Crystal & Symmetry & Case & Theory & Remark & Calculated energy gap [eV] & experimental value \\
\hline
monoclinic As2Se3 & P21/c, No. 14 & nanosheet, 2 monolayers & HSE06@PBE & - & 1.78 & bulk As2Se3 (P21/c): band gap = 2.1 eV (crystalline) \\
Sb4SeS5 & - & nanosheet & DFT-r2SCAN & - & 1.46 & - \\
rhombohedral CdZnSSe & R3m, No. 160 & - & DFT-PBEsol & - & 1.06 & Cd0.5Zn0.5S0.5Se0.5 (wurtzite, P63mc): band gap = 2.45 eV (film, 300 K, optical transmission) \\
trigonal Al3As2Sb & P3m1, No. 156 & - & HSE06@PBE & - & 1.34 & - \\
trigonal Si2GeSn & P3m1, No. 156 & (11-20) facet, H-passivated thin film, t = 4.1 Å & AM05 & - & 2.58 & - \\
orthorhombic AlCu & Pmmn, No. 59 & (001) facet, slab thickness = 20.7 Å & DFT-PBE & - & 0.00 & bulk AlCu (body-centered orthorhombic): band gap = 0 eV (metallic, no gap) \\
monoclinic FeNiSi2 & P21, No. 4 & (001) facet, slab thickness = 8.9 Å & DFT-PBE & doubtful & 0.00 & - \\
IrO2 & - & (001) slab, around 10 Å in thickness & DFT-HSE06 & - & 0.00 & - \\
LiCu2Sn & P63/mmc & (10-10) surface, 7.3 Å film & DFT (LDA) & - & 0.00 & - \\
CsCl-type CsI & Pm-3m & (110) surface, 6.6 Å film & DFT-r2SCAN & - & 4.15 & bulk CsI (Pm-3m): band gap = 6.2 eV \\
orthorhombic SiSn & Imm2, No. 44 & - & DFT-PBEsol & - & 0.00 & - \\
hexagonal Co2AsI & P-6m2, No. 187 & (11-20) facet, slab thickness = 5.4 Å & DFT-PBEsol & - & 0.00 & - \\
monoclinic In3AlO6 & Cm, No. 8 & - & HSE06@PBE & - & 3.11 & - \\
chalcopyrite BeSiAs2 & - & - & DFT-PBE & - & 1.05 & - \\
orthorhombic TiSnS4 & Imma, No. 74 & (110) facet, slab thickness = 10.2 Å & rSCAN & - & 1.06 & - \\
Ag2CeYSe4 & C2/m & - & PBE0 & - & 3.00 & - \\